DFT results

compound; space group; case; expt.; method; volume [Å³/atom]
CoPdNi2Si8; Cm; -; -; PET-OMat-S (machine-learned potential); 13.8
TaW2MoS8; Pmm2; -; -; r2SCAN+rVV10; 18.4
MnFeF4; Cmmm; -; -; PBEsol; 12.4
Pb4SnSe5; R-3m; +0.5% biaxial strain in the (0001) plane; -; GFN1-xTB (tight binding); 25.3
Fe3Co; R-3m; -; -; MACE-MPA-0 (machine-learned potential); 11.8
Sr2TiSnO6; I4/m; -; -; PBEsol; 12.5
NaLiTaNbO6; R3; +3% (11-20) biaxial strain; -; PET-OMAD-S (machine-learned potential); 11.9
Pb2ZrSnO6; Amm2; -; -; PBEsol; 14.1
TaNb3C4; Pmmm; [001] axis strained uniaxially by -1.5%; -; PBEsol; 10.9
LuBiTa2Se8; Cm; -; -; PET-MAD-S 1.6 (machine-learned potential); 27.8
ZrTiH2; Pm; +0.75% (001) biaxial strain; -; PBE; 11.7
SiSn; P6_3mc; -; -; GFN1-xTB (tight binding); 27.5
ZrTa2Si6; C222; -; -; PET-OMat-S (machine-learned potential); 15.3
sinoite (Si2N2O); -; [001] axis strained uniaxially by -1%; unstrained Si2N2O (Cmc21): volume = 11.76 Å³/atom (diffraction); PBEsol; 11.9
Ge2ZrTiO6; Fm-3m; -; -; PBE; 12.8
Heusler AuCuZn2; Fm-3m; [111] axis strained uniaxially by -1%; unstrained AuCuZn2 (Fm-3m): volume = 14.38 Å³/atom (diffraction); PBE; 14.6
CsCl-type RuSi; Pm-3m; -1.5% (110) biaxial strain; -; r2SCAN; 12.2
CoZn2Te3; Imm2; -; -; PBE; 28.2
IrNiSi2; Pmm2; +2% (001) biaxial strain; -; PET-OMAD-S (machine-learned potential); 12.8
Cr2PtP; C2; -; -; PBE; 13.1
CdHgTe2; Cm; Cm atomic arrangement with 56% mixed pairs; -; r2SCAN; 35.4
Cs2SiTe4; P-1; -; -; PBE+D3(BJ); 42.7
Cd5S4Te; R3m; [0001] axis strained uniaxially by +0.75%; -; SevenNet-0 (machine-learned potential); 28.1
WS2; P6_3/mmc; +2.4% (0001) biaxial strain; unstrained WS2 (P63/mmc): volume = 17.68 Å³/atom (diffraction); r2SCAN+D3(BJ)-ATM; 18.9